Simulation summary

Crystal & Space group & Case & Theory & Remark & Highest phonon wavenumber at q = 0 (without LO–TO splitting) [1/cm] & experiment \\
\hline
NbMoCN & P3m1 & - & DFT-r2SCAN & without LO-TO splitting & 632 & - \\
2H-GeC & - & -1% biaxial strain in the (0001) plane & DFT-PBEsol & without LO-TO splitting & 772 & - \\
Mo$_{2}$CSi & P-6m2 & - & DFT-PBEsol & without LO-TO splitting & 609 & - \\
KH & Fm-3m & - & DFT-PBE & without LO-TO splitting & 450 & - \\
rock-salt PbSe & Fm-3m & - & PET-OMAD-S (machine-learned potential) & without LO-TO splitting & 50 & zone-centre TO phonon = 44 cm⁻¹ (NaCl type, 77 K) \\
TaW2 & I4/mmm & - & PET-OMAD-S (machine-learned potential) & without LO-TO splitting & 197 & - \\
rock-salt TaC & Fm-3m & +1.6% biaxial strain in the (001) plane & DFT-PBEsol & without LO-TO splitting & 583 & - \\
Al$_{5}$NbTaTi & P4/mmm & - & DFT-PBEsol & without LO-TO splitting & 333 & - \\
TiTaCN & P3m1 & - & DFT-r2SCAN & without LO-TO splitting & 740 & - \\
tetragonal PtS & - & - & PET-OMAD-S (machine-learned potential) & without LO-TO splitting & 461 & - \\
w-BN & P63mc & -1% biaxial strain in the (10-10) plane & PET-OMat-S (machine-learned potential) & without LO-TO splitting & 1125 & unstrained BN (hexagonal, AA' stacking, P63/mmc): highest zone-centre phonon = 1367 cm⁻¹ (infrared spectroscopy) \\
Ga$_{2}$CoRu & P4/mmm & - & PET-OMAD-S (machine-learned potential) & without LO-TO splitting & 237 & - \\